Calculated properties

MgRu (P-6m2) / r2SCAN (remark: doubtful) / DOS within ~0.2 eV of EF 1.012 states/eV per atom / Fermi velocity averaged over the Fermi surface 2.766 10⁵ m/s
RhCuAl2 (P3m1) / PBE (remark: doubtful) / DOS within ~0.2 eV of EF 0.460 states/eV per atom
Ru3Al2Ti (P4/mmm) / WC+SOC / DOS within ~0.2 eV of EF 0.663 states/eV per atom
HfB2 (P6/mmm), keeping the AlB2 lattice / vdW-DF-cx / DOS within ~0.2 eV of EF 0.089 states/eV per atom / polarization-averaged intraband plasma energy 5.064 eV / in-plane Drude plasma frequency 5.171 eV / Drude plasma energy ħω_p along the c axis 4.843 eV / ρ × λ (directional average) 20.38 10⁻¹⁶ Ω m² / product of resistivity and electron mean free path in the ab plane 19.49 10⁻¹⁶ Ω m²
AlB2 (P6/mmm) / AM05 / DOS within ~0.2 eV of EF 0.123 states/eV per atom / polarization-averaged intraband plasma energy 9.019 eV / in-plane Drude plasma frequency 8.339 eV / Drude plasma energy ħω_p along the c axis 10.24 eV / ρ × λ (directional average) 9.056 10⁻¹⁶ Ω m² / product of resistivity and electron mean free path in the ab plane 10.89 10⁻¹⁶ Ω m²
bcc Mo, shear strain of +1.5% between the [110] and [001] directions / r2SCAN / DOS within ~0.2 eV of EF 0.568 states/eV per atom / Fermi velocity averaged over the Fermi surface 8.325 10⁵ m/s / polarization-averaged intraband plasma energy 8.713 eV / ρ × λ (directional average) 6.168 10⁻¹⁶ Ω m² / E_strained − E_unstrained 1.182 meV atom⁻¹ / τ_shear 1.692 GPa [lab value: Mo (Im-3m): product of resistivity and mean free path = 7.7 10⁻¹⁶ Ω m² (film, 295 K, by Fuchs' model, Fuchs-Sondheimer fit of resistivity against thickness); unstrained Mo (Im-3m): plasma energy = 7.2 eV (295 K, Drude fit)]
Ni2CaSi2 (I4/mmm) / r2SCAN / DOS within ~0.2 eV of EF 0.549 states/eV per atom / polarization-averaged intraband plasma energy 5.538 eV / in-plane Drude plasma frequency 5.570 eV / Drude plasma energy ħω_p along the c axis 5.473 eV / ρ × λ (directional average) 9.374 10⁻¹⁶ Ω m² / product of resistivity and electron mean free path in the ab plane 8.643 10⁻¹⁶ Ω m²
body-centered cubic Nb / PBE / DOS within ~0.2 eV of EF 1.561 states/eV per atom / Fermi velocity averaged over the Fermi surface 5.439 10⁵ m/s / modulus of rigidity (Hill average) 25.96 GPa / aggregate Young's modulus Y (VRH) 74.17 GPa / elastic modulus C11 242.6 GPa / elastic modulus C12 138.4 GPa [lab value: shear modulus = 37.27 GPa (bcc), Young's modulus = 110 GPa (bcc), C11 = 247 GPa (single crystal, 300 K), C12 = 134 GPa (cubic, single crystal, 298 K)]
TiN (Fm-3m), keeping the HfN lattice / revPBE / DOS within ~0.2 eV of EF 0.554 states/eV per atom / Fermi velocity averaged over the Fermi surface 5.710 10⁵ m/s
NbPt (P63/mmc), on the lattice of NbCu / PBEsol / DOS within ~0.2 eV of EF 0.980 states/eV per atom / Fermi velocity averaged over the Fermi surface 3.608 10⁵ m/s / polarization-averaged intraband plasma energy 5.235 eV / in-plane Drude plasma frequency 5.062 eV / Drude plasma energy ħω_p along the c axis 5.565 eV / ρ × λ (directional average) 8.094 10⁻¹⁶ Ω m²
CaCu5-type Cu5Y / r2SCAN / DOS within ~0.2 eV of EF 0.518 states/eV per atom / polarization-averaged intraband plasma energy 6.041 eV / in-plane Drude plasma frequency 4.900 eV / Drude plasma energy ħω_p along the c axis 7.839 eV / ρ × λ (directional average) 9.673 10⁻¹⁶ Ω m² / product of resistivity and electron mean free path in the ab plane 13.49 10⁻¹⁶ Ω m²
TaSi2C3 (I-4m2), on the lattice of TiSi2C3 / LDA / DOS within ~0.2 eV of EF 0.356 states/eV per atom